NbSbF10 (P-1): calculated and measured properties

Volume. Calculations give 14.18 Å³/atom with r²SCAN+rVV10. In the lab it is 15.69 Å³/atom (diffraction).